DFT results

According to PET-OMat-S (machine-learned potential), an ultrathin sheet of TaWMoS6 (tantalum tungsten molybdenum sulfide) has a heat of formation of -0.93 eV per atom.

At the DFT (PBEsol) level, Hg2Zn5S6Te [R3m] (+2% biaxial strain in the (0001) plane) shows a perpendicular strain ε⊥ along the (0001) normal of -1.468 %.

According to DFT (PBE), a sheet of Ti3SnSe8 has a theoretical band gap of 0.00 eV.

At the DFT (PBEsol) level, CsHSO4 [P21/c] (-0.8% uniaxial strain along [100]) shows an a-axis lattice constant of 8.119 Å, a b of 5.814 Å, a c-axis length of 11.04 Å, a calculated density of 3.374 g/cc, a mean nearest-neighbor separation of 1.572 Å and a minimum first-shell distance around H of 1.076 Å. As measured, CsHSO4 (P21/c) has a = 8.214, b = 5.809, c = 10.984 Å (296 K, X-ray diffraction, on the paper's own axes). As measured, unstrained CsHSO4 (P21/c) has a density of 3.352 g/cm³ (289 K).

At the DFT (PBE) level, MnPC [Pmm2] shows a total magnetic moment per atom of 0.96 μB per atom.

According to PET-MAD-S 1.6 (machine-learned potential), thortveitite-type indium germanate [C2/m, #12] ((010) biaxial strain, ε = +1.2%) has an energy difference ΔE with respect to the unstrained lattice of 2.422 meV per atom and a mean in-plane stress σ∥ (positive = tensile) of 2.466 GPa.

At the revPBE level, yttrium orthoaluminate [R-3, #148] (P = 2 GPa) shows a cell volume per atom of 11.6 Å3/atom. Experiment gives YAlO3 (P63/mmc) at ambient pressure a volume of 12.34 Å³/atom (diffraction).

According to DFT (PBEsol), ordered Sn0.5Ge0.5Se2 [P-421m, #113] has a heat of formation of -0.04 eV per atom.

According to DFT (PBEsol), HgPtO2 (mercury platinum oxide) [R-3m, #166] (remark: doubtful: it includes the strain energy of another functional's geometry) has a heat of formation of -0.04 eV per atom.

At the r2SCAN meta-GGA level, SbGaS2Te [Imm2, #44] shows a cell volume per atom of 31.0 Å3/atom.

According to DFT (PBEsol), As3Se2S [P-3m1] (at 20 GPa) has an a-axis lattice constant of 3.939 Å, a c-axis length of 7.273 Å, a calculated density of 7.050 g/cc, a mean nearest-neighbor separation of 2.563 Å, a minimum first-shell distance around S of 2.526 Å and a distance from S to its farthest first-shell neighbor of 2.526 Å.

According to SevenNet-0 (machine-learned potential), Li2SnCl6 (lithium tin chloride) [Fm-3m, #225] has a heat of formation of -1.19 eV per atom.

At the DFT (PBE) level, In2AlAsSb2 [C2/m, #12] shows a heat of formation of 0.03 eV per atom.

At the PBE+D3(BJ) level, CsSnClI2 [Pmmm, #47] (-1% [010] uniaxial strain) shows an electron effective mass m* of 0.82 m_e.

According to HSE06@PBE, sodium niobate [Amm2, #38] has a theoretical band gap of 3.95 eV. When NaNbO3 (Pbcm) is measured, the optical gap is 3.5 eV (at an unstated temperature, by electron energy-loss spectroscopy, on a polycrystal).

At the WC level, InScN2 [P4/mmm] shows a cell volume per atom of 12.0 Å3/atom.

According to DFT (PBEsol), an ultrathin sheet of zinc thioaluminate has a conduction band minimum below the vacuum level of 3.63 eV.

At the DFT (PBE) level, ordered Ge2.5Si0.5N4 [R-3m, #166] ((0001) biaxial strain, ε∥ = +3%, ε⊥ = 0) shows a directionally averaged hole effective mass (harmonic mean) of 0.788 m_e and a mean in-plane stress σ∥ (positive = tensile) of 15.07 GPa.

According to PET-OMAD-S (machine-learned potential), WN [P63mc] (+3% biaxial strain in the (0001) plane) has an energy difference ΔE with respect to the unstrained lattice of 19.05 meV per atom and a mean in-plane stress σ∥ (positive = tensile) of 8.194 GPa.

At the PET-OMAD-S (machine-learned potential) level, CuTaTe3 (copper tantalum telluride) [Amm2, #38] shows a heat of formation of 0.08 eV per atom.

At the DFT (PBE) level, CuAu-I ordered In0.5Ga0.5As [P-4m2, #115] shows a cell volume per atom of 26.6 Å3/atom.

According to PET-OMAD-S (machine-learned potential), Pb6CdZnSe8 [P2/m] (-1.5% biaxial strain in the (001) plane) has an energy difference ΔE with respect to the unstrained lattice of 2.222 meV per atom and a mean in-plane stress σ∥ (positive = tensile) of -0.904 GPa.

At the PET-OMat-S (machine-learned potential) level, a sheet of ReSTe shows a heat of formation of -0.05 eV per atom.

According to DFT (PBEsol), ordered In0.75Al0.25P0.5As0.5 [Pmm2, #25] (ordered, space group Pmm2) has a cell volume per atom of 25.3 Å3/atom.